Simulation summary

Q: What does MACE-MPA-0 (machine-learned potential) give for Ge2Si (space group I-4m2)?
A: The lowest optical phonon at the zone centre (negative if imaginary) is 91.21 cm⁻¹.

Task: estimate the GFN1-xTB (tight binding) result for GeSi2N4 (space group P21/m).
Answer: calculated smallest direct gap 3.883 eV

Measurements on Al0.5In0.5N (alloy, wurtzite, P63mc) find an optical gap of 2.56 eV (film, sputtered on sapphire, degenerate n-type 10^20-10^21 cm-3, Burstein-Moss shifted).
Task: estimate the SCAN result for the indium aluminum nitride InAlN₂ (space group Cm).
Answer: calculated band gap 1.60 eV

Q: What does rev-vdW-DF2 give for W4SSe7 (space group P3m1) (+2.4% biaxial strain in the (0001) plane)?
A: The strain normal to the (0001) plane is -1.049 %.

Q: What does DFT-r2SCAN give for Ti₂HfSiO₈ (space group Pmmm) (at 7.5 GPa)?
A: The mean electron effective mass is 1.06 m_e.

Q: What does DFT-PBE give for YMg3Si2 (space group P6/mmm) (at 1 GPa)?
A: The calculated band gap is 0.00 eV.

Task: estimate the DFT-PBE result for the tungsten molybdenum oxide W₂MoO₉ (space group Cmmm).
Answer: formation energy -2.05 eV/atom

Task: estimate the DFT-PBEsol result for the scandium aluminum oxide ScAl₃O₆ (space group P3̄m1) (-1% biaxial strain in the (0001) plane).
Answer: calculated smallest direct gap 4.319 eV

Q: What does DFT-PBEsol give for Sr₄SbNbO₈ (space group C2/m) (remark: doubtful: it includes the strain energy of another functional's geometry)?
A: The formation energy is -2.54 eV/atom.

Task: estimate the WC result for IrCo₃ intermetallic (space group P6̄m2) (+1% biaxial strain in the (0001) plane).
Answer: density of states within about 0.2 eV of the Fermi level 1.296 states/eV per atom, mean Fermi velocity 2.577 10⁵ m/s, spin polarisation near the Fermi level 1.26 % and largest spin moment on one atom 1.704 μB

Task: estimate the DFT-PBE result for MnZr2Al (space group Fm-3m).
Answer: net magnetic moment 0.03 μB/atom

Q: What does DFT-r2SCAN give for a nanosheet of Ga₂TeSe (-0.5% biaxial strain in its plane) (remark: doubtful)?
A: The electron affinity is 3.95 eV.

Task: estimate the PET-OMAD-S (machine-learned potential) result for MgZnO2 (space group P-6m2).
Answer: volume 11.2 Å³/atom

Task: estimate the PET-OMat-S (machine-learned potential) result for Ta₁₀Ge₃Si₃ (space group Fmm2).
Answer: volume 16.4 Å³/atom

Q: What does PET-OMat-S+D3(BJ) (machine-learned potential) give for Al₈Se₅S₃ (space group P3m1)?
A: The lowest optical phonon at the zone centre (negative if imaginary) is 16.05 cm⁻¹.

Task: estimate the DFT-PBEsol result for the tungsten molybdenum nitride WMo₂N₃ (space group C2/m) (+2% biaxial strain in the (001) plane).
Answer: calculated band gap 0.00 eV

Q: What does DFT-PBE give for the nickel mercury carbide Ni₃HgC (space group Pm3̄m)?
A: The lowest optical phonon at the zone centre (negative if imaginary) is 114.9 cm⁻¹.

Task: estimate the AM05 result for the barium zirconium titanium oxide Ba₃ZrTi₂O₉ (space group P4mm) (at 15 GPa) (remark: doubtful).
Answer: hole mass (harmonic mean over directions) 1.205 m_e

Q: What does DFT-PBEsol give for the lead titanium oxide PbTiO₄ (space group Cmmm)?
A: The calculated band gap is 0.84 eV.

Q: What does DFT-r2SCAN give for Zr₃Si₅C₈ (space group P4̄)?
A: The formation energy is -0.15 eV/atom.

Task: estimate the DFT-PBEsol result for Pt6ZnAl (space group P4/mmm).
Answer: density of states within about 0.2 eV of the Fermi level 0.758 states/eV per atom

Q: What does MACE-MPA-0 (machine-learned potential) give for the lithium silver oxide LiAg₇O₄ (space group R3̄m)?
A: The bulk modulus is 59 GPa.

Q: What does DFT-PBEsol give for Li₆PBi (space group P6̄m2) (remark: without LO-TO splitting)?
A: The highest zone-center phonon frequency is 492 cm-1.

Q: What does PET-OMat-S (machine-learned potential) give for IGZO (space group R3m) (-1.2% biaxial strain in the (0001) plane)?
A: The volume is 12.0 Å³/atom.

Experiment gives AgGaTe2 (I-42d) a band gap of 1.32 eV (chalcopyrite, 298 K, direct).
Task: estimate the PBE0 result for chalcopyrite silver gallium telluride.
Answer: calculated smallest direct gap 1.535 eV

Q: What does CHGNet 0.3.0 (machine-learned potential) give for the titanium vanadium silicide Ti₃V₂Si₃ (space group P6₃/mcm) (+3% biaxial strain in the (10-10) plane, other dimensions held)?
A: The energy relative to the unstrained cell is 24.89 meV/atom and the mean in-plane stress, positive in tension is 9.024 GPa.

Measurements on Mg3As2 (cubic, Ia-3) find a band gap of 2.6 eV.
Q: What does LAK give for beta-Mg3As2 (space group P-3m1)?
A: The calculated band gap is 1.52 eV.

Task: estimate the DFT-PBEsol result for the thallium lutetium sulfide TlLuS₂ (space group R3̄m) (+1% uniaxial strain along [0001]).
Answer: volume 24.1 Å³/atom

Task: estimate the PET-OMat-S (machine-learned potential) result for the copper zinc oxide CuZnO₂ (space group R3̄m) (at 12 GPa).
Answer: enthalpy relative to the Cm structure -64.86 meV/atom

Experiment gives Sr2MgReO6 (I4/mmm) at ambient pressure a volume of 12.30 Å³/atom (diffraction).
Q: What does DFT-PBE give for the strontium magnesium rhenium oxide Sr₂MgReO₆ (space group Fm3̄m) (at 10 GPa)?
A: The volume is 11.9 Å³/atom.

Task: estimate the WC result for the calcium bismuth chloride Ca₂BiCl (space group P3m1) (on the lattice of Ca2SbCl).
Answer: calculated smallest direct gap 0.943 eV

Q: What does SCAN give for a nanosheet of indium gallium selenide InGaSe₂ (remark: doubtful: the cell isn't fully relaxed)?
A: The electron affinity is 4.41 eV.